Calculations on Pd2Pt6In (Imm2) (ε_biax = +1.5% in the (100) plane) with r²SCAN yield a lattice constant a of 3.847 Å, a lattice constant b of 8.558 Å, a lattice constant c of 8.570 Å, a density of 17.63 g/cm³, a mean distance to the nearest neighbour of 2.776 Å and a shortest distance from In to its first shell of neighbours of 2.778 Å.

With r²SCAN, we obtain for Nb4CrCuB4 (P4/m) an energy of formation of -0.62 eV per atom.

Calculations on Ag4Tl4S6TeSe (P1) (+3.6% [001] uniaxial strain) with PBEsol yield an energy relative to the unstrained cell of 4.202 meV/atom and a uniaxial stress, positive in tension of 1.447 GPa.

With r²SCAN, we obtain for ScCo2C (P6222) (-1.2% [1-100] uniaxial strain) a lattice constant a of 4.669 Å, a lattice constant c of 7.073 Å, a density of 6.472 g/cm³, a mean distance to the nearest neighbour of 2.044 Å, a shortest distance from Sc to its first shell of neighbours of 2.612 Å and a longest distance from Sc to its first shell of neighbours of 2.866 Å.

With r²SCAN, we obtain for CuGePS (R3m) an energy of formation of -0.30 eV per atom.

With HSE06, we obtain for PuAl3 (Pm-3m) (+4.5% biaxial strain in the (001) plane, other dimensions held) a calculated band gap of 0.00 eV.

With SCAN+rVV10, we obtain for TaIr (P4/nmm) a volume of 16.0 Å³ per atom. Experiment gives TaIr (Pmma) a volume of 15.47 Å³/atom (diffraction).

Calculations on Y2S2Te (P-3m1) with PBEsol yield an elastic constant C13 of 49.02 GPa, an elastic constant C33 of 96.02 GPa, an elastic constant C44 of 39.72 GPa, a Poisson's ratio (Hill average) of 0.333, a longitudinal speed of sound in a polycrystal of 4.558 km/s and a transverse speed of sound in a polycrystal of 2.279 km/s.

Calculations on BiAlO3 (R3m) with LDA yield a hole mass (harmonic mean over directions) of 1.379 m_e.

Calculations on Hg3Mg5S7Se (P3m1) (-1% biaxial strain in the (0001) plane) with PBEsol yield a volume of 23.8 Å³ per atom.

Calculations on B7N3P3As (Imm2) (+2.4% [001] uniaxial strain) with PET-OMAD-S+D3(BJ) (machine-learned potential) yield a volume of 9.2 Å³ per atom.

Calculations on Ag7Ga2 (P-3m1) with MS0 (remark: doubtful: it includes the strain energy of another functional's geometry) yield an energy of formation of -0.02 eV per atom.

With PBEsol, we obtain for ZrSeS (P-4m2) a volume of 23.9 Å³ per atom.

With PBEsol, we obtain for TaCuSi (P63/mmc) a density of states within about 0.2 eV of the Fermi level of 0.307 states/eV per atom, a shear modulus (Hill average) of 100.3 GPa, a Young's modulus (Hill average) of 258.3 GPa, an elastic constant C11 of 350.2 GPa, an elastic constant C12 of 154.7 GPa and an elastic constant C13 of 151.5 GPa.

Calculations on NpCo2 (Fd-3m) with LDA yield an energy of formation of -0.02 eV per atom.

With GFN1-xTB (tight binding), we obtain for BN (P-6m2) (+1% [1-100] uniaxial strain) a volume of 9.3 Å³ per atom. Measurements on unstrained BN (F-43m) find a volume of 5.91 Å³/atom (diffraction).

With r2SCAN+D3(BJ), we obtain for C3H12GaN (R3m) a calculated smallest direct gap of 6.194 eV.

Calculations on Ac2SiCl2 (P-3m1) with rev-vdW-DF2 yield an energy of formation of -1.71 eV per atom.

Calculations on Cu3PS4 (P-43m) with LDA yield a calculated band gap of 0.00 eV.

With r²SCAN, we obtain for CoRuNi16 (C2/m) (lattice parameters set to CoRuCu16 values) a net moment of 0.87 μB per atom.

Calculations on CuMnO2 (P-1) (ε_biax = +2% in the (001) plane) with HSEsol yield a largest spin moment on one atom of 3.774 μB. Experiment gives unstrained CuMnO2 (triclinic low-temperature crednerite (C-1 setting), P-1) an ordered moment of 3.03 μB (for Mn, 4 K, neutron powder diffraction).

Calculations on Hg4Zn3Se2Te5 (R3m) with SOGGA yield a volume of 29.7 Å³ per atom.

Calculations on Nb4Pt3Rh (Pmmm) with rev-vdW-DF2 (remark: doubtful: it includes the strain energy of another functional's geometry) yield an energy of formation of -0.62 eV per atom.

Calculations on Cu2CdGeSe2Te2 (Fmm2) with HSE06 yield a calculated band gap of 0.59 eV.